## Os2OF8 in C2/m
r2SCAN+rVV10 results
volume per atom: 15 Å³/atom

## L10 CoPt in No. 123
DFT (r2SCAN) results
volume per atom: 13 Å³/atom
observed: volume 13.34 Å³/atom (diffraction)

## BaSc2Sb2O in P4/mmm
r2SCAN+rVV10 results
volume per atom: 25 Å³/atom

## monoclinic Ca2YNbO6 in No. 7
DFT (r2SCAN) results
volume per atom: 13 Å³/atom